Dy3GaO6 (Cmc21): theory against experiment

### Volume
| source | value | notes |
|---|---|---|
| HSE06 | 13.2 Å³/atom | calculated |
| r2SCAN+rVV10 | 13.06 Å³/atom | calculated |
| r²SCAN | 13.19 Å³/atom | calculated |
| PBE | 13.54 Å³/atom | calculated |
| r2SCAN0 | 13.03 Å³/atom | calculated |
| measured | 13.43 Å³/atom | diffraction |